| formula | space group | functional | V/N [Å^3/atom] | measured |
|---|---|---|---|---|
| rock salt cesium hydride | Fm3̄m, #225 | r2SCAN | 33 | volume 32.40 Å³/atom (diffraction) |